Calculated properties

wurtzite SiC(11-20) surface, 6.2 Å thick hydrogen-passivated film; MACE-MPA-0 (machine-learned potential); γ (relative to bulk and molecular H2) -0.384 J/m2
CsCl-type BeNi; SevenNet-l3i5 (machine-learned potential); cell volume per atom 9 Å^3/atom
ordered Sr0.25Ca0.75Mg2 in P3m1, Y_Ca center (next to 1 Ca, 12 Mg and 3 Sr), 1/9 substitution; WC; DOS within ~0.4 eV of EF 0.728 states/eV per atom
Sc5InN6 in Cmmm; RPBE; calculated largest energy gap near the Fermi level 0.473 eV; calculated HOMO-LUMO energy gap ΔEHL 0.473 eV
ScSbSe2Te in R3m, freestanding sheet, thickness 1 layer; DFT (r2SCAN); calculated energy band gap 0.8 eV
Mo, (110) slab, ca. 9 Å thick, outermost molybdenum exchanged for titanium; DFT (PBE); DOS within ~0.2 eV of EF 1.564 states/eV per atom
CsRbNa2H4O4 in Cm; DFT (PBE); Debye characteristic temperature from elastic data 169.8 K
HfS2, neutral S_Hf center in a sheet, 36-atom simulation cell; DFT (PBE); calculated largest energy gap near the Fermi level 1.450 eV; calculated HOMO-LUMO energy gap ΔEHL 1.450 eV
NaCl-type CaS; PET-OMAD-S (machine-learned potential); cell volume per atom 22 Å^3/atom; vs observed: volume = 23.03 Å³/atom (diffraction)
Ba2LuNbO6 in Fm-3m, neutral Va_Ba center, 30-atom simulation cell; DFT (PBE); mean radial displacement of the defect's first coordination shell (positive outward) 0.078 Å; max. displacement of host atoms 0.123 Å
In4Y2ScAlN8 in P3m1; DFT (PBEsol); cell volume per atom 15 Å^3/atom
ordered Mg0.375Zn0.625O in P3m1, Y_Mg center (site 1 of 3), 1/9 substitution; vdW-DF-cx (remark: doubtful: it includes the strain energy of another functional's geometry); energy of substitution -0.7 eV
ordered Mg0.25Zn0.75O in P3m1, N_O center (site 4 of 4), 1/16 substitution; DFT (PBEsol); energy of substitution 4.4 eV
ordered In0.75Ga0.25Te(100) surface in I-42m, 12.4 Å thick layer; DFT (r2SCAN); γ_surf 0.2 J/m2
Cd2HgTe3 in I-4m2; DFT (PBE); cell volume per atom 36 Å^3/atom
Pd(001) surface in Fd-3m, 4.8 Å thick layer; EAM (force field); γ_surf 1.7 J/m2; vs observed: Pd (fcc, Fm-3m): mean surface energy = 2.1 J/m²
NiCuAl3 in P3m1; LAK; DOS within ~0.4 eV of EF 0.199 states/eV per atom
ThOs2Si2 in I4/mmm, Co_Os center, 1/10 substitution; r2SCAN+rVV10; DOS within ~0.4 eV of EF 0.429 states/eV per atom
Ru2CoSn in Fm-3m; DFT (PBE); DOS within ~0.4 eV of EF 1.367 states/eV per atom; electron spin polarization in an energy window around EF -29.99 %; maximum atom-resolved spin moment 1.992 Bohr magnetons
Zr5CN4(100) surface in C2/m, 18.7 Å thick layer; DFT (PBEsol); work function 3.7 eV
MgGeO3(100) surface in C2/m, 5.3 Å thick layer; DFT (PBEsol); IP 6.5 eV
SrAgAs in P63/mmc, neutral As-on-Ag antisite, 24-atom cell; hybrid DFT (HSE06); calculated largest energy gap near the Fermi level 0.538 eV; calculated HOMO-LUMO energy gap ΔEHL 0.538 eV
phenacite-type Ge3N4(0001) surface, 7.7 Å thick layer; PBEsol+D3; electron affinity 5.1 eV
BiSbS3 in R3m, sheet, 2 layers; PBE+D3(BJ) (remark: doubtful); IP 5.8 eV